Ti2NbCo2Al3 (Pmm2), neutral point defect N_i, relative to the pure elements, supercell of 32 atoms
functional: PET-OMat-S (machine-learned potential)
defect formation enthalpy ΔHf: -2.06 eV

Li2TeS3 (P21/c), (001) surface, 7.7 Å film
functional: N12-SX
calculated bandgap: 1.93 eV
experiment: bulk Li2TeS3 (P21/c): optical gap = 1.95 eV (at an unstated temperature, from the optical absorption spectrum)

Nb3B2 (P4/mbm), point defect Ga_B, 1/12 substitution
functional: HSEsol
D(E) averaged from about 0.4 eV below to about 0.4 eV above EF: 0.252 states/eV per atom

InGaAlP3 (Cmc21), (110) surface plane, thickness t = 11.6 Å
functional: r2SCAN+D3(BJ)
calculated bandgap: 1.91 eV

GaO (gallium(II) oxide) (Immm), (010) surface plane, thickness t = 6.0 Å
functional: PBEsol
γ_surf: 0.59 J/m2

Ti4VGe3 (I4/mcm), (101) surface plane, thickness t = 11.1 Å
functional: HSE06
work function Φ: 3.81 eV

AgCu2GaS4 (I-42m), As substituting for S, 1 in 16
functional: r²SCAN
D(E) averaged from about 0.4 eV below to about 0.4 eV above EF: 0.575 states/eV per atom

Ca6Zn5Ga (Cmmm), (010) surface plane, thickness t = 7.6 Å
functional: r2SCAN+SOC
remark: doubtful
D(E) averaged from about 0.2 eV below to about 0.2 eV above EF: 0.795 states/eV per atom

ordered Zr0.4Ti0.6N (Immm), (010) surface plane, thickness t = 4.4 Å
functional: r²SCAN
avg. NN distance rNN: 2.106 Å
distance between the top and bottom atomic planes of the slab: 2.716 Å
shortest nearest-neighbor distance: 2.061 Å

LaY4Se5 (R-3m), (11-20) surface plane, thickness t = 8.1 Å
functional: TM
remark: doubtful: it includes the strain energy of another functional's geometry
γ_surf: 1.05 J/m2

Co3PtNi2 (C2/m), (100) surface plane, thickness t = 11.4 Å
functional: N12
D(E) averaged from about 0.2 eV below to about 0.2 eV above EF: 1.264 states/eV per atom
spin polarization near the Fermi level: -74.84 %
largest single-site spin moment (m_max): 1.789 μ_B

SrAgGe3 (I4mm), (100) surface, 9.1 Å film
functional: r2SCAN+D3(BJ)
remark: doubtful
D(E) averaged from about 0.2 eV below to about 0.2 eV above EF: 0.257 states/eV per atom

Mg2Cd2ZnS5 (Cm), (010) surface, 6.0 Å film
functional: HSE06
γ_surf: 0.52 J/m2

V2NiAu (P4/mmm), neutral V-on-Ni antisite, 32-atom cell, from the pure elements
functional: PBEsol
defect formation enthalpy ΔHf: 0.73 eV

Ti2Ir2In (P4/mbm), neutral point defect Ti_In, 30-site supercell
functional: TM
D(E) averaged from about 0.4 eV below to about 0.4 eV above EF: 0.644 states/eV per atom

YAgW2O8 (C2/m), neutral O vacancy (site 4 of 5), 24-atom cell, from the pure elements
functional: WC
remark: doubtful: it includes the strain energy of another functional's geometry
defect formation enthalpy ΔHf: 5.65 eV